{"formula": "triclinic AsPO2F6", "sg": "P-1, no. 2", "xc": "HSE06+D3(BJ)", "computed energy band gap [eV]": 7.37}
{"formula": "MgSe", "sg": "P42/mnm", "xc": "HISS", "computed energy band gap [eV]": 4.06, "lab value": "MgSe (zinc blende, F-43m): band gap = 4.05 eV (300 K)"}
{"formula": "CdMgSeTe", "sg": "I212121", "xc": "r²SCANh", "computed energy band gap [eV]": 2.29}
{"formula": "ScNbGa", "sg": "P4/nmm", "xc": "r²SCAN", "computed energy band gap [eV]": 0.00}
{"formula": "tetragonal InCu2SiS4", "sg": "I-42m, no. 121", "xc": "TM", "computed energy band gap [eV]": 0.00}
{"formula": "hexagonal TiNiGe", "sg": "P-62m, no. 189", "case": "cell parameters taken from TiPdGe", "xc": "r²SCAN", "computed energy band gap [eV]": 0.00}
{"formula": "monoclinic TeBr3", "sg": "Cm, no. 8", "case": "at p = 1.5 GPa", "xc": "LDA", "computed energy band gap [eV]": 1.92}
{"formula": "rhombohedral ordered Al2Si0.5Ge1.5O7", "sg": "R-3m, no. 166", "xc": "DD-r²SCANH+SOC", "computed energy band gap [eV]": 5.98}
{"formula": "cubic NiAlAs", "sg": "F-43m, no. 216", "case": "cell parameters taken from NiAlP", "xc": "r²SCAN", "computed energy band gap [eV]": 0.00}
{"formula": "hexagonal InLuZn", "sg": "P-62m, no. 189", "xc": "AM05", "computed energy band gap [eV]": 0.00}
{"formula": "tetragonal stannous oxide", "case": "-3% strain along [110], no Poisson relaxation", "xc": "HSE06+D3(BJ)", "computed energy band gap [eV]": 0.00, "lab value": "unstrained SnO (P4/nmm): band gap = 0.7 eV (indirect, approximate)"}
{"formula": "tetragonal Hf2Bi", "sg": "I4/mmm, no. 139", "xc": "PBEsol", "computed energy band gap [eV]": 0.00}
{"formula": "tetragonal MnRh2Al3", "sg": "P4/mmm, no. 123", "case": "(110) biaxial strain, ε∥ = +3%, ε⊥ = 0", "xc": "PBEsol+DMFT", "computed energy band gap [eV]": 0.00}
{"formula": "AuSiAs", "sg": "R3m", "case": "-3% uniaxial strain along [11-20]", "xc": "r²SCAN+SOC", "computed energy band gap [eV]": 0.51}
{"formula": "tetragonal Al2TeSe4", "sg": "I4/m, no. 87", "case": "under biaxial strain of +2% in the (001) plane", "xc": "HSE06", "computed energy band gap [eV]": 2.24}
{"formula": "monoclinic ordered In0.75Al0.25As0.25Sb0.75", "sg": "Cm, no. 8", "xc": "PBE0", "computed energy band gap [eV]": 0.91}
{"formula": "Cd2HgS3", "sg": "P63mc", "xc": "r²SCAN+rVV10", "computed energy band gap [eV]": 0.81}
{"formula": "orthorhombic gallium antimonide", "sg": "Cmc21, no. 36", "xc": "TPSSh", "computed energy band gap [eV]": 0.56, "lab value": "GaSb (phase not stated): band gap = 0.67 eV (near room temperature)"}
{"formula": "tetragonal tricalcium aluminate", "sg": "I4/mmm, no. 139", "case": "at p = 6 GPa", "xc": "HSE06", "computed energy band gap [eV]": 4.40}
{"formula": "orthorhombic TaMoW6", "sg": "Cmmm, no. 65", "xc": "HSE12s", "computed energy band gap [eV]": 0.00}
{"formula": "Zn3Hg3SeTe5", "sg": "Pmm2", "xc": "OFR2", "remark": "doubtful: the gap is so narrow that the bands may be crossed or inverted", "computed energy band gap [eV]": 0.09}
{"formula": "Hf2Ta3NbN6", "sg": "P-6m2", "xc": "r²SCAN+rVV10", "computed energy band gap [eV]": 0.00}
{"formula": "orthorhombic CuInNO", "sg": "Pmc21, no. 26", "xc": "LDA", "computed energy band gap [eV]": 0.00}
{"formula": "Ca4Bi2O", "sg": "I4/mmm", "xc": "HSEsol", "computed energy band gap [eV]": 1.38}
{"formula": "CaZn7O8", "sg": "P3m1", "xc": "evGW0@r²SCAN", "computed energy band gap [eV]": 3.02}
{"formula": "rhombohedral Sc2OSeF2", "sg": "R-3m, no. 166", "xc": "optB86b-vdW", "computed energy band gap [eV]": 1.51}
{"formula": "rhombohedral Y2LuAlO6", "sg": "R-3, no. 148", "case": "under biaxial strain of -1% in the (10-10) plane", "xc": "r²SCAN0+SOC", "computed energy band gap [eV]": 6.95}
{"formula": "cubic NaLiAgP", "sg": "F-43m, no. 216", "xc": "HSE06", "computed energy band gap [eV]": 0.74}
{"formula": "orthorhombic lanthanum disulfide", "sg": "Immm, no. 71", "xc": "MN12-L", "computed energy band gap [eV]": 1.86}
{"formula": "tetragonal BaRu2P2", "sg": "I4/mmm, no. 139", "xc": "AM05", "computed energy band gap [eV]": 0.00}
{"formula": "L21 Co2MnGa", "case": "under biaxial strain of -1% in the (111) plane", "xc": "WC", "computed energy band gap [eV]": 0.00, "lab value": "unstrained Co2MnGa (L2_1 full Heusler, Fm-3m): band gap = 0 eV (metallic, no gap)"}
{"formula": "cubic Mn3Ir", "sg": "Pm-3n, no. 223", "xc": "r²SCAN", "remark": "not the ground state", "computed energy band gap [eV]": 0.00, "lab value": "Mn3Ir (L12 (AuCu3 type), Pm-3m): band gap = 0 eV (metallic, no gap)"}